| crystal | space group | system | method | remark | result | experiment |
|---|---|---|---|---|---|---|
| Mg3GaAlO6 | R3m | N incorporated on the O sublattice (site 4 of 6), 1 in every 24 substituted | revPBE+D3(BJ) | - | calculated widest gap near the Fermi level 1.572 eV; calculated gap between filled and empty levels 1.155 eV | - |
| 8H-zinc sulfide | P63mc | Cl incorporated on the S sublattice (site 4 of 4), 1 in every 24 substituted | DFT (PBEsol) | - | calculated widest gap near the Fermi level 1.762 eV; calculated gap between filled and empty levels 0.000 eV | undoped ZnS (8H, P63mc): band gap 3.83 eV |
| SnSSe | P3m1 | neutral interstitial F, 24-atom supercell | r2SCAN+D3(BJ) | - | calculated widest gap near the Fermi level 0.735 eV; calculated gap between filled and empty levels 0.000 eV | SnSSe (alloy, P-3m1): band gap 1.59 eV (nanostructure, diffuse reflectance) |
| Hf3ZrO8 | I-42m | neutral O-site vacancy (next to 2 Hf), 24-atom supercell | DFT (PBE) | - | calculated widest gap near the Fermi level 2.519 eV; calculated gap between filled and empty levels 1.272 eV | - |
| Ge2SiN4 | I-42d | - | DFT (r2SCAN) | - | calculated widest gap near the Fermi level 3.125 eV; calculated gap between filled and empty levels 3.125 eV | - |
| Mg3Zn2O5 | I4/mmm | neutral Zn vacancy, 50-atom cell | r2SCAN0+D4 | doubtful: the moment doesn't fit the electron count, so bands are partly filled on this k-mesh | calculated widest gap near the Fermi level 4.637 eV; calculated gap between filled and empty levels 0.000 eV; net spin moment of the cell 1 μB; largest spin moment on one atom 0.180 μB | - |
| In2GaN3 | P3m1 | - | AM05 | - | calculated widest gap near the Fermi level 0.249 eV; calculated gap between filled and empty levels 0.249 eV | - |
| TiSi5C6 | P3m1 | - | GFN1-xTB (tight binding) | - | calculated widest gap near the Fermi level 0.425 eV; calculated gap between filled and empty levels 0.425 eV | - |
| MgZnSi2O6 | R3 | neutral Zn antisite on the Mg site, 40-atom supercell | PBE+D4 | - | calculated widest gap near the Fermi level 4.460 eV; calculated gap between filled and empty levels 4.460 eV | - |
| boron subarsenide | R-3m | - | HSE06@PBE | - | calculated widest gap near the Fermi level 3.407 eV; calculated gap between filled and empty levels 3.407 eV | band gap 3.47 eV |
| silica | P1 | N incorporated on the O sublattice (site 5 of 8), dopant: N, 6.25% | DFT (PBEsol) | - | calculated widest gap near the Fermi level 4.109 eV; calculated gap between filled and empty levels 0.637 eV | undoped SiO2 (amorphous): band gap 8.9 eV (approximate) |
| Na5Cl4Br | C2/m | Li incorporated on the Na sublattice (site 3 of 3), 1 in every 15 substituted | HSE06+D3(BJ) | - | calculated widest gap near the Fermi level 5.607 eV; calculated gap between filled and empty levels 5.607 eV | - |
| LiGeTaO5 | C2/c | Ga substituting for Ge, 1 in 4 | rSCAN | - | calculated widest gap near the Fermi level 4.233 eV; calculated gap between filled and empty levels 0.000 eV | - |
| B6P | R-3m | neutral P vacancy, 28-atom cell | HSE06@PBE | doubtful | calculated widest gap near the Fermi level 0.626 eV | undoped B6P (boron carbide type, R-3m): band gap 3.3 eV (300 K, indirect, E perpendicular to c, optical absorption) |
| Mg4CdCuO6 | P2/m | - | HSEsol | doubtful | calculated widest gap near the Fermi level 2.982 eV | - |
| ScGe2SbSe5 | - | Sn substituting for Sb in a sheet, 1 in 4 | DFT (r2SCAN) | - | calculated widest gap near the Fermi level 0.883 eV; calculated gap between filled and empty levels 0.000 eV | - |
| ScInO3 | R-3 | neutral Sc vacancy, 40-atom cell | AM05 | - | calculated widest gap near the Fermi level 2.909 eV; calculated gap between filled and empty levels 0.000 eV | - |
| SnSiO4 | Cmmm | N incorporated on the O sublattice (4-fold site), dopant: N, 12.5% | PBEsol+D3(BJ) | - | calculated widest gap near the Fermi level 0.690 eV; calculated gap between filled and empty levels 0.690 eV | - |
| orthorhombic MgSiN2 | Pna21 | - | HSE06@PBE | - | calculated widest gap near the Fermi level 5.699 eV; calculated gap between filled and empty levels 5.699 eV | band gap 5.6 eV (X-ray emission and absorption) |
| Ba3ZrHf2O9 | P4/mmm | Fe incorporated on the Hf sublattice, 1 in every 4 substituted | HSE03 | doubtful | calculated widest gap near the Fermi level 0.808 eV | - |
| hafnium germanate | C2/c | neutral Hf-site vacancy, 24-atom supercell | HSE06@PBE | - | calculated widest gap near the Fermi level 5.721 eV; calculated gap between filled and empty levels 5.721 eV | - |
| Cd2I3Cl | R-3m | - | RPBE | - | calculated widest gap near the Fermi level 2.102 eV; calculated gap between filled and empty levels 2.102 eV | - |
| rubidium chloride | Cmmm | (110) biaxial strain, ε∥ = -1.2% | DFT (PBEsol) | - | calculated widest gap near the Fermi level 4.981 eV; calculated gap between filled and empty levels 4.981 eV | unstrained RbCl (Fm-3m): band gap 8.3 eV |
| InAlGaN3 | Pmm2 | neutral Ga-site vacancy, 24-atom supercell | HSE06@PBE | doubtful | calculated widest gap near the Fermi level 0.576 eV | - |
| GeSi2N4 | Cc | neutral Si vacancy (site 1 of 2), 28-atom cell | SCAN | - | calculated widest gap near the Fermi level 2.077 eV; calculated gap between filled and empty levels 0.515 eV | - |
| Ga2AlP2As | P3m1 | - | PBE0@PBE | - | calculated widest gap near the Fermi level 2.798 eV; calculated gap between filled and empty levels 2.798 eV | - |
| In2GeSiO7 | Cm | Sn incorporated on the Ge sublattice, 1 in every 4 substituted | HSE06+D3(BJ)-ATM | - | calculated widest gap near the Fermi level 4.106 eV; calculated gap between filled and empty levels 4.106 eV | - |
| AgSbSeTe | P3m1 | I incorporated on the Se sublattice, -2% biaxial strain in the (0001) plane, 1/9 doping | SCAN | - | calculated widest gap near the Fermi level 0.361 eV; calculated gap between filled and empty levels 0.000 eV | - |
| Ga4AlP2As3 | Cm | Se incorporated on the As sublattice (site 2 of 3), 1 in every 9 substituted | PBEsol+D3 | - | calculated widest gap near the Fermi level 0.925 eV; calculated gap between filled and empty levels 0.000 eV | - |
| Bi2Se3 | - | sheet | HSEsol | - | calculated widest gap near the Fermi level 1.392 eV; calculated gap between filled and empty levels 1.392 eV | - |
| Sn3Si3N8 | Pm | Al substituting for Si (site 1 of 3), 1 in 6 | HSEsol | - | calculated widest gap near the Fermi level 1.870 eV; calculated gap between filled and empty levels 0.000 eV; net spin moment of the cell 0.999 μB; largest spin moment on one atom 0.242 μB | - |
| Li3Cl2Br | P3m1 | Se substituting for Br (site 2 of 2), 1 in 8 | hybrid DFT (HSE06) | - | calculated widest gap near the Fermi level 4.133 eV; calculated gap between filled and empty levels 0.000 eV; net spin moment of the cell 1 μB; largest spin moment on one atom 0.519 μB | - |